First-principles data

compound, symmetry, case, observed, theory, remark, result
WAu4, "I4/mmm, #139", -, -, SevenNet-l3i5 (machine-learned potential), doubtful: it relaxed to a cell whose proportions differ from the given one's by over 8%, energy of formation 0.27 eV per atom
PbSi4O9, "P-6c2, #188", -, -, G0W0+BSE, -, binding energy of the lowest direct exciton 0.912 eV; refractive index at 589 nm with excitons 1.879
In2Ga5Bi7, R3m, -, -, MACE-MPA-0 (machine-learned potential), -, lowest optical phonon at the zone centre (negative if imaginary) 13.78 cm⁻¹
cubic LaFeO3, "Pm-3m, #221", -, "LaFeO3 (Pnma): ordered moment = 4.65 μB (for Fe, 43 K, neutron powder diffraction)", LAK, -, density of states within about 0.2 eV of the Fermi level 0.235 states/eV per atom; spin polarisation near the Fermi level -21.54 %; largest spin moment on one atom 4.051 μB
TiSn2O6, "P-31m, #162", P-31m atomic arrangement with 33% mixed pairs, -, PBEsol, -, volume 11.4 Å³ per atom
V3Mn2ReCo3Pt3, "P-1, #2", -, -, PET-OMat-S (machine-learned potential), -, volume 12.9 Å³ per atom
NaLiV2S4, "P-3m1, #164", constrained to the NaLiTa2S4 lattice, -, PBEsol, doubtful: the gap is so narrow that the bands may be inverted, hole mass (harmonic mean over directions) 1.060 m_e
La2Rh4PdBi3, "P-4m2, #115", -, -, N12, -, volume 21.7 Å³ per atom
BeCdGe2As4, "I-4, #82", -, -, PBEsol, -, energy of formation -0.08 eV per atom
CsFeSb, "P4/nmm, #129", 4 GPa, -, PBEsol, -, volume 25.5 Å³ per atom
Li7Au2, "P-31m, #162", -, -, MACE-MPA-0 (machine-learned potential), -, energy of formation -0.26 eV per atom
ScHfGa4, F-43m, -, -, HISS+SOC, -, computed band gap 0.00 eV
Ca3PbSe4, "Imma, #74", -, -, PBEsol, doubtful, mean electron mass 0.20 electron masses
Ag2InBr5, "Cmcm, #63", -, -, r2SCAN, -, hole mass (harmonic mean over directions) 0.761 m_e
ordered Cd0.5Hg0.5S, "R3m, #160", "biaxially strained by +1.5% in the (10-10) plane, cell otherwise fixed", -, HSE06, -, "computed smallest direct gap 0.997 eV; energy relative to the unstrained cell 4.655 meV/atom; mean in-plane stress, positive in tension 1.889 GPa"
GaSc2N3, "Cmcm, #63", -3% biaxial strain parallel to (100), -, r2SCAN, -, lattice constant a 3.678 Å; lattice constant b 18.43 Å; lattice constant c 4.368 Å; density 4.523 g/cm³; mean distance to the nearest neighbour 2.045 Å; shortest distance from Ga to its first shell of neighbours 1.931 Å